Simulation summary

When a cubic Ta24Os5Ir3(211) slab (#204) is calculated with DFT-PBEsol, the surface energy per unit area is 3.3 J/m².
When Ti6ON2 (P-31m) is calculated with DFT-r2SCAN, the magnetic moment is 0.0 Bohr magnetons per atom.
When triclinic LiY7Cu16O32 (#1) is calculated with DFT-HSE06, the V/N is 11 Å^3/atom.
When tetragonal NaMg2Nb3WRu (#129) is calculated with DFT-r2SCAN, the V/N is 20 Å^3/atom.
When orthorhombic RbGa2AlF8 (#67) is calculated with r2SCAN+rVV10, the shear modulus is 28 GPa and the elastic modulus (E) is 71 GPa.
We ran DFT-r2SCAN on tetragonal Re2Al2GeSi (#99) and found that its magnetic moment is 0.0 Bohr magnetons per atom.
When CuNb4SiTe8 (I-4) is calculated with the learned potential PET-MAD, at its own relaxed structure and not DFT's, the mean atomic volume of the MLFF-optimized structure is 29.65 Å^3/atom, the E_f (MLIP energies, MLIP-relaxed geometries) is -0.294 eV/atom and the ML-potential decomposition energy (negative if stable, all structures relaxed with the same potential) is 256 meV atom⁻¹.
We ran DFT-r2SCAN on a hexagonal V3Re4N5(0001) slab (#187) and found that its surface energy per unit area is 2.7 J/m².
When Rb3GdMgHfO6 (P-6c2) is calculated with an estimate of Ce³⁺'s light (PBEsol ΔSCF and a learned potential's force constants, scaled to measurement), the estimated Ce³⁺ 5d–4f photoluminescence (PL) energy is 2.02 eV.
When tetragonal Al2SnTe (#122) is calculated with r2SCAN+rVV10, the magnetic moment is 0.0 Bohr magnetons per atom.
When an orthorhombic MgNiIr4Zn2(101) slab (#31) (nonmagnetic calculation) is calculated with DFT-r2SCAN, the surface energy per unit area is 1.8 J/m².
When the (001) surface of GeS2 (I41/a) is calculated with DFT-r2SCAN, the surface energy per unit area is 0.1 J/m².
When a tetragonal FeIr4(120) slab (#87) is calculated with DFT-r2SCAN, the work function Φ is 4.8 eV.
We ran r2SCAN+rVV10 on an orthorhombic Be4Ga3Ge2As3Te4(211) slab (#17) (remark: may be polar) and found that its surface energy per unit area is 0.9 J/m².
When orthorhombic MgCdZnTeO6 (#33) is calculated with r2SCAN+rVV10, the calculated E_gap is 2.1 eV.
We ran r2SCAN+rVV10 on cubic Mg4Pd5Sb4 (#215) and found that its heat of formation is -0.6 eV/atom.
When a Sb(Se) center in monoclinic BaSrSn2Se4 (#3) is calculated with r2SCAN+rVV10, against HSE06's band edges, the Sb acceptor level above the valence band maximum is 0.46 eV and the deepest defect level measured from the nearest band edge is 0.46 eV.
When rhombohedral Na3LiBi4Se8 (#166) is calculated with r2SCAN+rVV10, the V/N is 26 Å^3/atom.
We ran r2SCAN+rVV10 on monoclinic Li2ZnSnS4 (#12) and found that its V/N is 22 Å^3/atom.
We ran r2SCAN+rVV10 on orthorhombic CsNi20Sn4Te8 (#65) (remark: the magnetic order is undecided) and found that its largest site-resolved magnetic moment is 0.14 μ_B, its magnetization is 0.03 T, its Fermi-level spin polarization magnitude is 6 % and its ferromagnetic stabilization energy relative to the lowest competing magnetic order is 0.0 meV per magnetic atom.
We ran DFT-r2SCAN on an orthorhombic LiNi5Sn3(201) slab (#63) (nonmagnetic calculation) (remark: perhaps lowered by a distortion) and found that its surface energy per unit area is 1.0 J/m².
We ran DFT-PBEsol on orthorhombic ScZr5GeN2Te (#59) and found that its bulk modulus B is 151 GPa.
We ran DFT-r2SCAN on tetragonal FeGaAlSe4 (#82) and found that its heat of formation is -0.7 eV/atom.
When Mg3Rh4Pd2Ga2Sb (I4/mmm) is calculated with DFT-PBEsol, the bulk modulus B is 148 GPa.